orthorhombic Ge1 Se4 Sn1 in #17, superlattice with a 2 + 2 repeat by DD-PBE0 => threshold energy for strong absorption (10 per micrometer) 2.783 eV, R(589 nm) 23.64 %, 589 nm refractive index 2.893, extinction coefficient k at 589 nm 0.000, 193 nm refractive index 1.923, extinction coefficient k at 193 nm 1.712
BaSrAt4 in P-3m1, 1 + 1 superlattice by r2SCAN+D3(BJ) => formation enthalpy -1.99 eV/atom
Mn2B in I4/mcm by PBEsol+DMFT => max. long-lived d moment (PM state) 0.354 μ_B, max. d-shell μ_inst 1.973 μ_B, ratio of the quasiparticle effective mass to the band mass 1.461
tetragonal N1 Ta1 W1 in #129 by PET-OMat-S (machine-learned potential) => formation enthalpy -0.72 eV/atom
trigonal Co1 Cu2 Nb1 Ni1 Ti1 in #156, superlattice with a 1 + 1 repeat by r²SCAN => formation enthalpy -0.02 eV/atom
tetragonal Al1 Co2 Cu2 Ga1 Ru2 in #99, superlattice with a 1 + 1 repeat by LDA => calculated E_g 0.00 eV
tetragonal Ga2 S1 Se2 in #109 by PET-OMat-S (machine-learned potential) => average volume per atom 28.8 Å³/atom
rhombohedral S1 Se1 Ti1 in #166, superlattice with a 4 + 4 repeat by rev-vdW-DF2 => average volume per atom 20.4 Å³/atom
hexagonal Nb1 Se2 in #186 by LDA => calculated E_g 0.00 eV [observed: Nb1 Se2 (P63/mmc): band gap = 0 eV (a metal, no gap)]
tetragonal Co1 Cr1 Cu1 In1 in #129, superlattice with a 1 + 1 repeat by WC => formation enthalpy 0.20 eV/atom
tetragonal Eu2 F1 H1 Li2 Te2 in #115, superlattice with a 1 + 1 repeat by PBEsol+U => magnetization M 1.75 μB/atom
trigonal Gd1 Lu1 O3 in #164, superlattice with a 2 + 2 repeat by MVS => m_e* 1.13 m₀
tetragonal Al1 Ga1 Pd2 in #123, superlattice with a 1 + 1 repeat by LDA => Debye temperature derived from elastic moduli 292.3 K
YHoGa4 in F-43m, 1 + 1 superlattice by PBEsol => density ρ 7.790 g/cm³, average nearest-neighbor distance ⟨d_NN⟩ 2.872 angstrom, length of lattice vector a 7.687 angstrom, mean separation ⟨d⟩ between holmium and its 16 closest neighbors 3.222 angstrom, mean separation ⟨d⟩ between yttrium and its 16 closest neighbors 3.222 angstrom
tetragonal As1 Ga4 P2 Sb1 in #82 by HSE06 => calculated E_g 1.54 eV
L12 TiPt3 in Pm-3m by r2SCAN+SOC (remark: doubtful: the average over energy may be far from the value at the Fermi level itself, and can even change the other way) => density of states within about 0.4 eV of the Fermi energy 0.652 states/eV per atom
monoclinic S4 Ta1 Y1 in #10 by HSE06+D3 => calculated E_g 1.03 eV
trigonal C1 Mo1 N1 Ti1 in #164 by r²SCAN => density of states within about 0.4 eV of the Fermi energy 0.435 states/eV per atom, spin polarisation near the Fermi level 7.77 %, highest spin moment of any atom 0.586 μ_B
rhombohedral C2 Ga1 Hf4 In1 in #166, superlattice with a 1 + 1 repeat by HSE06 => formation enthalpy -0.81 eV/atom
rhombohedral Er1 K1 O2 in #166 by HSE06 => highest spin moment of any atom 2.955 μ_B
monoclinic Al2 Co2 Pt2 Ta1 Ti1 in #10, superlattice with a 2 + 2 repeat by r²SCAN => average volume per atom 14.0 Å³/atom
TiFe2Ga in P4/mmm by PBEsol => magnetization M 0.11 μB/atom
trigonal H6 Mg1 Sr2 in #164 by HSE06 => formation enthalpy -0.48 eV/atom
PdPtSe4 in Pca21, 2 + 2 superlattice by PBEsol => density of states within about 0.4 eV of the Fermi energy 0.586 states/eV per atom